Calculated properties

Formula; Symmetry; Case; experiment; Functional; Remark; Result
In2AlP3; Imm2; -; -; PET-OMAD-S (machine-learned potential); -; "G_VRH 32.87 GPa; Hill Young's modulus E_H 85.33 GPa; Poisson's ratio ν_H in the Hill approximation 0.298; empirical Vickers hardness estimate 4.964 GPa; longitudinal sound velocity v_l (polycrystalline) 5.276 km s⁻¹; speed of sound (shear waves, polycrystal) 2.831 km s⁻¹"
ThCr2Si2-type ScCo2Si2; -; -; -; PET-OMAD-S (machine-learned potential); -; "G_VRH 94.50 GPa; Hill Young's modulus E_H 237.4 GPa; C11 261.7 GPa; C12 111.9 GPa; C13 107.2 GPa; C33 284.4 GPa"
K4Cl3F; Pm-3m; -; -; PBE; -; "G_VRH 10.13 GPa; Hill Young's modulus E_H 25.53 GPa; highest zone-center phonon frequency of the computed cell 165.5 cm-1; Poisson's ratio ν_H in the Hill approximation 0.261; longitudinal sound velocity v_l (polycrystalline) 4.013 km s⁻¹; speed of sound (shear waves, polycrystal) 2.283 km s⁻¹"
LaPb3; Pm-3m; at 4 GPa; -; PET-OMAD-S (machine-learned potential); -; "G_VRH 11.17 GPa; Hill Young's modulus E_H 31.68 GPa; C11 67.24 GPa; C12 63.41 GPa; C44 28.70 GPa; Poisson's ratio ν_H in the Hill approximation 0.418"
antifluorite Rb2Se; Fm-3m; -; -; PBEsol; -; "G_VRH 7.06 GPa; Hill Young's modulus E_H 18.41 GPa; C11 26.92 GPa; C12 9.96 GPa; C44 6.25 GPa"
chalcopyrite AgAlTe2; -; -; -; PET-OMAD-S (machine-learned potential); -; "G_VRH 16.35 GPa; Hill Young's modulus E_H 43.99 GPa; C11 62.77 GPa; C12 40.74 GPa; C13 40.57 GPa; C33 58.29 GPa"
LiIrIn2; Fm-3m; -; -; PET-OMAD-S (machine-learned potential); -; "G_VRH 37.87 GPa; Hill Young's modulus E_H 101.9 GPa; C11 129.1 GPa; C12 100.1 GPa; C44 70.37 GPa; Poisson's ratio ν_H in the Hill approximation 0.345"
wurtzite CdS; -; -; shear modulus 15 GPa, Young's modulus 42 GPa (hexagonal, 293 K, polycrystal average from single-crystal data), C11 90.7 GPa, C12 58.1 GPa (hexagonal, single crystal), C13 51 GPa; PBEsol; -; "G_VRH 17.32 GPa; Hill Young's modulus E_H 47.51 GPa; C11 86.01 GPa; C12 52.70 GPa; C13 45.39 GPa"
B1 BaTe; -; -; -; LDA; -; "G_VRH 19.18 GPa; Hill Young's modulus E_H 48.76 GPa; C11 88.26 GPa; C12 9.17 GPa; C44 11.27 GPa; highest zone-center phonon frequency of the computed cell 109.3 cm-1"
CoCu2Al; P4/mmm; -; -; EAM (force field); doubtful: it relaxed to a cell whose proportions differ from the given one's by over 8%; "G_VRH 26.01 GPa; Hill Young's modulus E_H 70.88 GPa; Poisson's ratio ν_H in the Hill approximation 0.362"
Ti3VCN3; P4mm; -; -; SevenNet-l3i5 (machine-learned potential); -; "G_VRH 143.6 GPa; Hill Young's modulus E_H 368.1 GPa; C11 439.6 GPa; C12 204.8 GPa; C13 169.5 GPa; C33 570.9 GPa"
NiAgCu2; P4/mmm; -; -; PET-OMat-S (machine-learned potential); -; "G_VRH 47.22 GPa; Hill Young's modulus E_H 127.5 GPa; C11 177.2 GPa; C12 119.4 GPa; C13 129.0 GPa; C33 168.4 GPa"
zincblende GaAs; F-43m; pressurized to 8 GPa; "GaAs (F-43m): C44 59.4 GPa (at room temperature, on a single crystal); GaAs (F-43m) at ambient pressure: shear modulus 46.6 GPa, Young's modulus 117 GPa; GaAs (zinc blende, F-43m) at ambient pressure: C12 53.8 GPa (300 K); GaAs (β-ZnS type, F-43m) at ambient pressure: C11 119.04 GPa (single crystal, 298 K)"; PBEsol; -; "G_VRH 45.46 GPa; Hill Young's modulus E_H 119.2 GPa; C11 144.9 GPa; C12 85.15 GPa; C44 60.25 GPa"
zincblende CdTe; -; -; shear modulus 14.2 GPa, Young's modulus 36.5 GPa, C11 56.2 GPa (zinc blende, 77 K), C12 36.7 GPa (cubic), C44 20.61 GPa (zinc blende, 77 K), Poisson's ratio 0.41 (zincblende); PBEsol; -; "G_VRH 14.10 GPa; Hill Young's modulus E_H 38.00 GPa; C11 53.06 GPa; C12 35.91 GPa; C44 19.67 GPa; Poisson's ratio ν_H in the Hill approximation 0.348"
defect chalcopyrite HgGa2S4; -; -; -; PET-OMAD-S (machine-learned potential); -; "G_VRH 22.18 GPa; Hill Young's modulus E_H 55.87 GPa; C11 56.37 GPa; C12 25.42 GPa; C13 31.96 GPa; C33 58.10 GPa"
InAu2Sb; P-6m2; -; -; PET-MAD-S 1.6 (machine-learned potential); -; "G_VRH 24.86 GPa; Hill Young's modulus E_H 67.89 GPa; C11 115.4 GPa; C12 79.72 GPa; C13 56.41 GPa; C33 140.5 GPa"
SrGaSnH; P3m1; -; -; PBEsol; -; "G_VRH 33.79 GPa; Hill Young's modulus E_H 80.79 GPa; C11 117.1 GPa; C12 29.25 GPa; C13 20.59 GPa"
delafossite YCuO2; R-3m; -; -; PBEsol; -; "G_VRH 35.12 GPa; Hill Young's modulus E_H 96.63 GPa; C11 190.7 GPa; C12 70.10 GPa; C13 97.19 GPa"
KZnSb; P6_3/mmc; -; -; PET-OMAD-S (machine-learned potential); -; "G_VRH 19.67 GPa; Hill Young's modulus E_H 47.63 GPa; C11 88.35 GPa; C12 25.66 GPa; C13 6.78 GPa; C33 30.94 GPa"
rock-salt ScP; Fm-3m; -; -; PBEsol; -; "G_VRH 68.60 GPa; Hill Young's modulus E_H 168.9 GPa; C11 243.3 GPa; C12 35.21 GPa; C44 51.59 GPa; highest zone-center phonon frequency of the computed cell 332.0 cm-1"
zinc-blende AlAs; F-43m; +4.5% uniaxial strain along [001]; "unstrained AlAs (F-43m): shear modulus 42.4 GPa, Young's modulus 116 GPa; unstrained AlAs (zincblende, F-43m): Poisson's ratio 0.26"; PBEsol; -; "G_VRH 38.69 GPa; Hill Young's modulus E_H 97.35 GPa; strain energy per atom 10.85 meV per atom; uniaxial stress (+ tensile, − compressive) 3.558 GPa; Poisson's ratio ν_H in the Hill approximation 0.258"
perovskite KTaO3; -; -; shear modulus 124 GPa, Young's modulus 316 GPa, C11 393.6 GPa, C12 103 GPa (cubic, single crystal, 298 K), C44 99 GPa (cubic perovskite, single crystal, Brillouin scattering); r2SCAN+rVV10; -; "G_VRH 136.6 GPa; Hill Young's modulus E_H 338.1 GPa; C11 473.3 GPa; C12 85.12 GPa; C44 107.7 GPa"
NbWGe4; P4/mmm; -; -; MACE-MPA-0 (machine-learned potential); -; "G_VRH 108.8 GPa; Hill Young's modulus E_H 265.6 GPa; C11 260.4 GPa; C12 115.1 GPa; C13 84.78 GPa; C33 341.8 GPa"
ScAlN2; R-3m; -; -; LDA; -; "G_VRH 171.7 GPa; Hill Young's modulus E_H 418.7 GPa; C11 504.8 GPa; C12 135.5 GPa; C13 105.0 GPa"